tetragonal TaMo2 (P4/mmm)
functional: BEEF-vdW
volume: 16.6 Å^3/atom

cubic ScNbRh4 (F-43m)
functional: optPBE-vdW
volume: 16.2 Å^3/atom

trigonal Ag3CeBi2 (P-3m1)
functional: HISS
total magnetic moment per atom: 0.17 μ_B/atom

HgMn3S2Te2 (Cm)
functional: DFT-PBEsol
formation energy: -0.22 eV atom⁻¹

orthorhombic La2NiZn (Amm2), P = 4.5 GPa
functional: DFT-PBEsol
lattice parameter a: 4.320 Å
b: 3.785 Å
cell parameter along the c axis: 10.72 Å
ρ: 7.612 g/cm³
mean distance to the closest neighbouring atom: 2.715 Å
shortest center-to-vertex distance in the Ni coordination polyhedron: 2.501 Å

rhombohedral K3BiF6 (R3)
functional: vdW-DF-cx
remark: doubtful
harmonic mean of the directional hole effective masses: 6.155 mₑ

CdHg2MgTe4 (I-4)
functional: DFT (r2SCAN)
conduction-band effective mass: 0.07 mₑ

tetragonal ordered Mg0.25Zn0.75O (P-4m2)
functional: DFT (r2SCAN)
ρ: 5.004 g/cm³
mean distance to the closest neighbouring atom: 1.969 Å
lattice parameter a: 3.230 Å
cell parameter along the c axis: 9.047 Å
mean bond length between the O site and its 4 nearest neighbours: 1.972 Å

hexagonal K2HfH6 (P-62m)
functional: DFT (r2SCAN)
remark: without LO-TO splitting
highest optical phonon frequency at Γ: 1423 cm^-1

ZrOs (R-3m)
functional: DFT (LDA)
D(E) averaged from about 0.4 eV below to about 0.4 eV above EF: 0.244 states/eV per atom

cubic calcium indium oxide (CaIn2O4) (Fd-3m)
functional: r²SCAN+D3(BJ)
calculated bandgap: 2.69 eV
experiment: CaIn2O4 (orthorhombic, Pnma): band gap 3.88 eV (powder, diffuse reflectance)

rhombohedral NaScTiPbO6 (R3)
functional: SG4
calculated bandgap: 2.27 eV

trigonal ordered Mg0.5Cd0.5S (P3m1)
functional: DFT-PBEsol
volume: 23.7 Å^3/atom

rhombohedral cadmium carbodiimide (CdCN2) (R-3m), +1.2% [11-20]/[1-100] shear strain
functional: DFT (r2SCAN)
E(ε) − E(0): 0.178 meV atom⁻¹
shear stress: 0.360 GPa

CdSnSTe (Cm)
functional: BEEF-vdW
formation energy: -0.38 eV atom⁻¹

Y2C3N6 (C2/m)
functional: DFT (r2SCAN)
volume: 12.7 Å^3/atom